Simulation summary

the titanium tungsten nitride TiWN<sub>2</sub> (P-6m2) was studied in PBE, where its cell volume per atom equals 10 A^3/atom.

Within PBEsol, NbMo3 (P4/mmm) is found to have a cell volume per atom of 16 A^3/atom.

zinc telluride (ZnTe) was studied in RPBE, where its cell volume per atom equals 31 A^3/atom. In experiments on it, the volume is 28.22 Å³/atom (diffraction).

Within PBE+D4, rock-salt potassium bromide (Fm-3m) is found to have a cell volume per atom of 36 A^3/atom. Experiment gives it a volume of 35.94 Å³/atom (diffraction).

Within SevenNet-l3i5+D3(BJ) (machine-learned potential), cubic boron phosphide (under uniaxial strain of -1% in the [111] direction) is found to have a cell volume per atom of 11 A^3/atom. When unstrained BP (F-43m) is measured, the volume is 11.77 Å³/atom (diffraction).

NbSiAs (P4/nmm) (under biaxial strain of -1% in the (001) plane) was studied in PBE, where its cell volume per atom equals 16 A^3/atom. When unstrained NbSiAs (P4/nmm) is measured, the volume is 16.04 Å³/atom (diffraction).

Within SevenNet-l3i5 (machine-learned potential), delta-hafnium nitride (under uniaxial strain of +1% in the [001] direction) is found to have a cell volume per atom of 12 A^3/atom. As measured, unstrained HfN (Fm-3m) has a volume of 11.53 Å³/atom (diffraction).

intermetallic TaW<sub>2</sub>Mo (Pmmm) was studied in PET-OMAD-S (machine-learned potential), where its cell volume per atom equals 16 A^3/atom.

Zr2CN (P4/mmm) (1 + 1 superlattice) was studied in BLYP, where its cell volume per atom equals 13 A^3/atom.

antifluorite potassium selenide was studied in PBE, where its cell volume per atom equals 39 A^3/atom. Experimentally, K2Se (Fm-3m) has a volume of 37.69 Å³/atom (diffraction).

Within PBE+D3(BJ), rock-salt barium telluride (Fm-3m) (at 1 gigapascals) is found to have a cell volume per atom of 41 A^3/atom. As measured, BaTe (Fm-3m) at ambient pressure has a volume of 42.62 Å³/atom (diffraction).

Within PBEsol, rock-salt SrSe (Fm-3m) (+1.5% biaxial strain in the (001) plane) is found to have a cell volume per atom of 31 A^3/atom. In the lab, unstrained SrSe (Fm-3m) shows a volume of 30.23 Å³/atom (diffraction).

cadmium metaarsenate (CdAs<sub>2</sub>O<sub>6</sub>) (P-31m) was studied in PBEsol, where its cell volume per atom equals 11 A^3/atom. Experiment gives CdAs2O6 (P-31m) a volume of 10.91 Å³/atom (293 K, diffraction).

Within PET-OMat-S (machine-learned potential), half-Heusler ScNiSb (F-43m) (-0.5% biaxial strain in the (111) plane) is found to have a cell volume per atom of 19 A^3/atom.

Within PBEsol, rock-salt barium selenide (Fm-3m) (under biaxial strain of +0.5% in the (001) plane) is found to have a cell volume per atom of 36 A^3/atom. When unstrained BaSe (Fm-3m) is measured, the volume is 35.94 Å³/atom (diffraction).

Within PET-OMat-S (machine-learned potential), hexagonal diamond silicon (at 8 gigapascals) is found to have a cell volume per atom of 19 A^3/atom. Experiment gives Si (Fd-3m) at ambient pressure a volume of 20.02 Å³/atom (diffraction).

Within PET-OMAD-S (machine-learned potential), galena (PbS) (Fm-3m) (+1% biaxial strain in the (001) plane) is found to have a cell volume per atom of 26 A^3/atom. In experiments on unstrained PbS (Fm-3m), the volume is 26.06 Å³/atom (250 K, diffraction).

Within LDA, AlB<sub>2</sub>N<sub>3</sub> (I-4m2) is found to have a cell volume per atom of 7 A^3/atom.

Within PET-OMat-S (machine-learned potential), GaBAs<sub>2</sub> (R3m) is found to have a cell volume per atom of 19 A^3/atom.

wurtzite Si<sub>0.5</sub>Ge<sub>0.5</sub> (under biaxial strain of +1.2% in the (0001) plane) was studied in GFN1-xTB (tight binding), where its cell volume per atom equals 24 A^3/atom.

δ-TiH2 (Fm-3m) was studied in r2SCAN, where its cell volume per atom equals 7 A^3/atom. Experimentally, it has a volume of 7.42 Å³/atom (diffraction).

Within PET-OMAD-S (machine-learned potential), intermetallic Rb<sub>3</sub>W (Fm-3m) is found to have a cell volume per atom of 40 A^3/atom.

antifluorite rubidium selenide was studied in PBE, where its cell volume per atom equals 44 A^3/atom. In the lab, Rb2Se (Fm-3m) shows a volume of 42.97 Å³/atom (diffraction).

Within PET-OMAD-S (machine-learned potential), ordered Zn<sub>0.5</sub>Cd<sub>0.5</sub>Se (Cm) is found to have a cell volume per atom of 25 A^3/atom.